First-principles data

r²SCAN predicts that Nb₂Zr₃Ge₃B (P1̄) has a heat of formation of -0.78 eV atom⁻¹.
r2SCAN+rVV10 predicts that AuLi₄NaO₄ (C2/m) has a maximum Brillouin figure of merit n⁷p²/(ρv) of 42.0 10⁻⁹ m² s/kg, a mean refractive index change per unit pressure of 0.94 10⁻³ per GPa, a max. stress optical coefficient (SOC) of 13.2 per TPa and a maximum acousto-optic figure of merit M_2 for longitudinal waves of 0.93 10⁻¹⁵ s³/kg.
HSE predicts that AgSiP (R3m) has an ion-clamped dielectric constant of 10.61, a lowest Γ-point optical vibrational wavenumber of 84 cm^-1 and a top of the phonon spectrum at Γ with the LO–TO correction applied of 532 cm^-1.
HSE predicts that Cd2SeS (Pmc21) has a calculated band gap of 1.79 eV.
at 0 K, the Pockels tensor gives potassium hexabromoselenate (P4/mnc) a largest clamped electro-optic coefficient of 0.00 pm/V, a maximum clamped electro-optic figure of merit n³r/ε (ε along the field) of 0.00 pm/V and a maximum clamped electro-optic figure of merit n³r of 0.00 pm/V.
As measured, FeS2 (Pa-3) has a highest zone-centre phonon of 430 cm⁻¹ (pyrite, cubic, single crystal, 300 K, micro-Raman). r²SCAN predicts that iron pyrite (FeS₂) (remark: without LO-TO splitting) has a top zone-centre optical mode of 448 cm^-1.
r²SCAN gives GaMgLi (P6̄2m) a theoretical density of 3.16 g/cc, a ΔE vs. competing phases of 30 meV/atom, an E_coh of 2.28 eV atom⁻¹ and an electronic density of states at the Fermi level N(E_F) of 0.27 per eV per atom.
r²SCAN gives ReCa₂H₆ (Fm3̄m) a mean atomic volume of 10.9 Å³/atom.
r2SCAN+rVV10 gives CuLu₄Te₈ (Pm) a maximum-to-median ratio of the three principal plasma frequencies of 18.4.
r²SCAN predicts that SnPO₃ (P2₁/c) has a theoretical density of 3.17 g/cc, a ΔE vs. competing phases of 64 meV/atom and an E_coh of 4.91 eV atom⁻¹.
BEEF-vdW, at 0 K, by one route predicts that lithium hexafluoroaluminate (R3) has a spontaneous polarisation of 33.4 μC/cm².
r²SCAN gives HfTaN2 (P63/mmc) a theoretical density of 14.56 g/cc, an E_coh of 7.44 eV atom⁻¹ and an electronic density of states at the Fermi level N(E_F) of 0.446 per eV per atom.